Simulation summary

[DFT-HSE06] InAlP2 (I-42d), on the r2SCAN structure: theoretical Eg = 2.4 eV; vs measured: Al0.5In0.5P (alloy, F-43m): smallest direct gap = 2.69 eV (film, 5 K)
[DFT (LDA)] CdSiP2 (I-42d): mean atomic volume = 20 A^3/atom
[B3LYP] sodium indium selenide NaInSe2 (R-3m): formation energy from the elements = -0.9 eV/atom
[vdW-DF3-opt2] gamma-Si3N4: longitudinal wave velocity vl = 12.7 km s⁻¹, transverse elastic wave velocity = 7.98 km s⁻¹, TD = 1275 K; vs measured: longitudinal speed of sound = 12.55 km/s (cubic spinel (gamma), ceramic, Brillouin scattering), transverse speed of sound = 7.84 km/s (cubic spinel (gamma), ceramic, Brillouin scattering); Si3N4 (phase not stated): Debye temperature = 1150 K
[AM05] dysprosium copper germanide DyCuGe (P6_3mc): longitudinal wave velocity vl = 4.52 km s⁻¹, transverse elastic wave velocity = 2.67 km s⁻¹, TD = 333 K
[optB86b-vdW] lanthanum telluride LaTe3 (Cmcm): longitudinal wave velocity vl = 3.26 km s⁻¹, transverse elastic wave velocity = 1.83 km s⁻¹, TD = 183 K; vs measured: Debye temperature = 180.4 K (single crystal, calorimetric, relaxation calorimetry)
[HSEsol] Rb2In2(Te4O10)(TeO3)2 (P-1): formation energy from the elements = -1.3 eV/atom
[revPBE] rock-salt YS (Fm-3m): polycrystalline shear modulus G = 41.3 GPa, polycrystalline elastic modulus E = 107 GPa, Poisson coefficient ν in the isotropic approximation = 0.300, C11 = 214 GPa, C12 = 27.1 GPa, C13 = 27.1 GPa; vs measured: shear modulus = 48.88 GPa (NaCl type, polycrystal), Young's modulus = 125.5 GPa (single crystal, isotropic average of ultrasonic single-crystal elastic constants), Poisson's ratio = 0.284 (single crystal, isotropic average of ultrasonic single-crystal elastic constants), C11 = 250 GPa, C12 = 20 GPa
[r2SCAN+D3] Heusler LiPd2Ge: formation energy from the elements = -0.6 eV/atom
[HSE06+D3] Zn2MoO4(SeO3) (P21) (remark: D3 may have made this false): a-axis length = 5.122 Å, unit-cell parameter b = 8.246 Å, unit cell dimension c = 7.186 Å, lattice angle β = 99.02 degrees
[HSEsol] MgCu2-type ScNi2: a-axis length = 6.796 Å; vs measured: a = 6.926 Å (C15 Cu2Mg type)
[AM05] Bi2Ge3O9 (P6_3/m): polycrystalline shear modulus G = 30.8 GPa, polycrystalline elastic modulus E = 73.2 GPa, Poisson coefficient ν in the isotropic approximation = 0.190, C11 = 92.7 GPa, C12 = 11.3 GPa, C13 = 20.9 GPa